Computed values

r2SCANh gives rhombohedral NiAl6TiO12 (R-3) (remark: the magnetic order is undecided) a net magnetic moment μ of 0.00 μB per atom.
DFT-r2SCAN gives Li2MgAl20 (Cmmm) a mass per unit volume of 2.58 g/cm3, a formation energy with respect to competing phases of 11 meV atom⁻¹, a cohesive energy of 3.36 eV/atom and an electronic density of states at the Fermi level N(E_F) of 0.35 per eV per atom.
DFT-r2SCAN gives interstitial He (He_i) in tetragonal ScNi4As2 (P4_2/mnm) a change in total magnetization of the cell upon insertion of one He atom of 0.00 μB.
DFT-r2SCAN predicts that orthorhombic La2NpO6 (Fddd) (spin polarisation off) has a V/N of 14.4 A^3/atom.
DFT-PBEsol predicts that a (103)-oriented surface of tetragonal ZrIn26 (I4/mmm) has a work function φ of 3.98 eV.
DFT-PBEsol predicts that a (11-3)-oriented surface of monoclinic TiMo7N12 (Cm) has a surface energy of 1.99 J m⁻².
DFT-HSE06 predicts that tetragonal Li7Ag32AuF40 (P4) has a calculated energy band gap of 1.06 eV.
DFT-HSE06 predicts that tetragonal CsTaWO6 (P4_122) has a calculated energy band gap of 4.44 eV. In the lab, CsTaWO6 (alloy, Fd-3m) shows a band gap of 3.5 eV (diffuse reflectance).
DFT-r2SCAN gives hexagonal Ti2WC2N (P6_3/mmc) a V/N of 9.9 A^3/atom.
DFT-r2SCAN gives LuY2AlO6 (P21/c) a V/N of 11.8 A^3/atom.
r2SCAN+rVV10 predicts that cubic NaBiSe2 (Fd-3m) has a calculated lowest direct bandgap of 1.90 eV.
DFT-HSE06 predicts that monoclinic K2MgSiS4 (C2) has a calculated lowest direct bandgap of 4.36 eV.
DFT-r2SCAN predicts that a (010)-oriented surface of orthorhombic Sc2CuAs (Cmcm) has a work function φ of 4.21 eV.
r2SCAN, against HSE06's band edges predicts that interstitial H (H_i) in monoclinic Mg13TeS12 (C2/m) has an E_f(H_i⁺, E_F = E_VBM) of 1.42 eV.
r2SCAN+rVV10 predicts that the (102) surface of CeZnAsN (P4/nmm) has a surface energy of 0.93 J m⁻².
DFT (LDA) predicts that a (01-14)-oriented surface of trigonal Hf2Cd2N (P-3m1) has a work function φ of 4.21 eV.
r2SCAN, against HSE06's band edges predicts that interstitial Na (Na_i) in calcium ferrite-type CaAl2O4 (Pnma) has a donor depth below E_c of 0.89 eV and an energy separation between the deepest defect level and the nearest band edge of 0.89 eV.
DFT-r2SCAN gives Y3O2 (Immm) an E_surf for the lowest-energy termination of the most easily formed face of 0.91 J m⁻² and an electron work function for the energetically most favorable surface orientation and termination of 2.85 eV.
DFT-r2SCAN gives monoclinic Sc2O2Te (P2_1/m) a net magnetic moment μ of 0.00 μB per atom.
DFT-r2SCAN gives orthorhombic CuAl (Pnma) a mass per unit volume of 5.67 g/cm3, a cohesive energy of 3.95 eV/atom and an electronic density of states at the Fermi level N(E_F) of 0.205 per eV per atom. In the lab, CuAl (η, C2/m) shows a density of 5.31 g/cm³.
DFT-r2SCAN predicts that cubic CsCdBr3 (caesium cadmium bromide) (Pm-3m) has a net magnetic moment μ of 0.00 μB per atom.
RPBE predicts that the (10-11) surface of Ba2Pd6Si (R-3m) (remark: on (10−11), C next to Pd, O to Ba and Pd) has a final-state energy E_FS for CO2 dissociation (adjacent fragments, RPBE) of 0.28 eV.
DFT-r2SCAN predicts that a (510)-oriented surface of monoclinic Pt7Sn3 (C2/m) has a work function φ of 4.98 eV.
DFT-HSE06 gives monoclinic LiCuZnGeS4 (Pc) a calculated lowest direct bandgap of 2.94 eV, a calculated band gap with SOC of 2.93 eV, a mass per unit volume of 3.58 g/cm3 and a formation energy with respect to competing phases of -1 meV atom⁻¹.
the study of a defect (r2SCAN+rVV10, against HSE06's band edges, with one trapped carrier's self-interaction removed) gives Li on Mg's site in CaMgAsI (R-3m) a defect formation enthalpy at mid-gap E_F under the growth conditions most favourable to the defect of 0.11 eV.
DFT-r2SCAN predicts that Hf3Tl2CN (P21/m) has a formation enthalpy of -0.88 eV/atom.
r2SCAN+rVV10 gives PbInTe2 (R-3m) a formation enthalpy of -0.41 eV/atom.
r2SCAN+rVV10 gives K2Ag8MnAl5F28 (P2) a V/N of 12.7 A^3/atom.
r2SCAN0 gives monoclinic MgAl15Hf7AsO40 (Pm) a V/N of 11.0 A^3/atom.
DFT-r2SCAN predicts that orthorhombic Ni3Sb5 (Cmc2_1) has a V/N of 20.2 A^3/atom.
r2SCAN+rVV10 predicts that tetragonal ordered Hg0.5Cd0.5BeTe2 (I-4) has a V/N of 27.7 A^3/atom.
r2SCAN+rVV10 gives orthorhombic UO2Cl2 (uranyl chloride) (Pnma) a mass per unit volume of 5.47 g/cm3, a formation energy with respect to competing phases of -82 meV atom⁻¹ and a cohesive energy of 5.51 eV/atom. As measured, UO2Cl2 (Pnma) has a density of 5.43 g/cm³.